First-principles data

r²SCAN+rVV10 predicts that Th2CCl3 (C2/m) has a cell volume per atom of 25.6 Å³ per atom.

r²SCAN gives the Ti-Fe-Zn compound TiFeZn4 (F-43m) a cell volume per atom of 14.0 Å³ per atom.

r²SCAN predicts that ScV2Al20 (Fd-3m) has a cell volume per atom of 16.0 Å³ per atom. Experiment gives it a volume of 16.56 Å³/atom (diffraction).

r²SCAN gives YPtAg (Cmcm) a cell volume per atom of 20.4 Å³ per atom.

r²SCAN predicts that Y2Al2GeSi (Amm2) has a cell volume per atom of 19.9 Å³ per atom.

r²SCAN gives sodium silver lutetium fluoride (NaAg2LuF8) (I422) a cell volume per atom of 13.2 Å³ per atom.

r²SCAN gives Sc6P3Se2S (C2/m) a cell volume per atom of 19.2 Å³ per atom.

r²SCAN predicts that strontium actinium platinum oxide (SrAc2PtO6) (P2_1/c) has a cell volume per atom of 15.3 Å³ per atom.

r²SCAN predicts that calcium palladium tin phosphide (CaPd4SnP2) (P4/mmm) has a cell volume per atom of 17.7 Å³ per atom.

r²SCAN predicts that the Fe-Ni-Ir compound Fe2Ni9Ir (P4/mmm) has a cell volume per atom of 11.1 Å³ per atom.

r²SCAN+U predicts that yttrium uranium oxide (YU2O6) (Imm2) has a cell volume per atom of 13.1 Å³ per atom.

r²SCAN+U predicts that strontium manganese tantalum oxide (Sr2MnTaO6) (C2/m) has a cell volume per atom of 12.5 Å³ per atom.

r²SCAN gives Ga2AlCrS6 (C2/c) a cell volume per atom of 18.9 Å³ per atom.

r²SCAN+rVV10 gives potassium beryllium zirconium chloride (K3BeZr6Cl15) (C2/c) a cell volume per atom of 25.8 Å³ per atom. Measurements on it find a volume of 26.22 Å³/atom (diffraction).

r²SCAN predicts that Ba8Pt3Si43 (R32) has a cell volume per atom of 20.7 Å³ per atom.

r²SCAN predicts that the Mg-Mn-Rh compound Mg6MnRh5 (Cmmm) has a cell volume per atom of 15.2 Å³ per atom.

r²SCAN predicts that the La-Au-Zn compound La3Au2Zn4 (C2/m) has a cell volume per atom of 23.1 Å³ per atom.

r²SCAN gives Sc2Ir5SiB2 (P4/mbm) a cell volume per atom of 13.1 Å³ per atom. Experimentally, it has a volume of 13.06 Å³/atom (diffraction).

r²SCAN gives the Ba-Mg-In compound Ba2Mg3In5 (P-4m2) a cell volume per atom of 30.1 Å³ per atom.

r²SCAN predicts that the Zr-Rh-Al compound ZrRh2Al5 (I4/mmm) has a cell volume per atom of 15.5 Å³ per atom.

r²SCAN gives hafnium ruthenium telluride (Hf8RuTe6) (Pmmn) a cell volume per atom of 25.3 Å³ per atom.

r²SCAN gives the Sc-Ni compound ScNi (Pnma) a cell volume per atom of 16.3 Å³ per atom. As measured, ScNi (Pm-3m) has a volume of 15.94 Å³/atom (diffraction).

r²SCAN gives the Sc-Ti-Ni compound ScTi2Ni2 (P4/mbm) a cell volume per atom of 15.2 Å³ per atom.

r²SCAN predicts that hafnium cobalt aluminum germanide (Hf3CoAl3Ge2) (P-62m) has a cell volume per atom of 16.5 Å³ per atom.